Calculated properties

Within hybrid DFT (HSE06), Na substituting for Ca in CaAgRhH6 (space group F-43m) (1 in 8) is found to have a calculated widest gap near the Fermi level of 3.199 eV, a calculated gap between filled and empty levels of 0.000 eV and a largest spin moment on one atom of 0.053 μB. Within optB88-vdW, a (001)-oriented surface of SrMgGe3 (space group Cmcm, no. 63) (8.1 Å thin film) is found to have a calculated band gap of 0.00 eV. KMgSbCl6 (space group P312, no. 149) was studied in OFR2 (remark: doubtful), where its hole mass (harmonic mean over directions) equals 5.408 m_e. Fe3B7O13Cl (space group R3c) was studied in DFT (r2SCAN), where its lattice constant a equals 8.624 Å and its lattice constant c equals 21.00 Å. In experiments on it, a = 8.612, c = 21.065 Å (congolite). Within hybrid DFT (HSE06), a neutral Sn vacancy in SnSSe (space group C2) (36-atom cell) is found to have a calculated widest gap near the Fermi level of 2.117 eV and a calculated gap between filled and empty levels of 2.117 eV. In experiments on SnSSe (alloy, P-3m1), the band gap is 1.59 eV (nanostructure, diffuse reflectance). A neutral vacancy on the oxygen sublattice (next to 3 Mg and 3 Ni) in Mg2NiO3 (space group P-3m1, no. 164) (pure-element reservoirs, 54-atom supercell) was studied in DFT (r2SCAN), where its formation energy equals 5.78 eV. Pt4Se3SO16 (space group Imm2, no. 44) was studied in hybrid DFT (HSE06), where its calculated band gap equals 1.60 eV. A neutral native aluminum interstitial in Pt3Cu2Al10 (space group C2/m, no. 12) (pure-element reservoirs, 45-atom supercell) was studied in SOGGA (remark: doubtful: it includes the strain energy of another functional's geometry), where its formation energy equals -0.24 eV.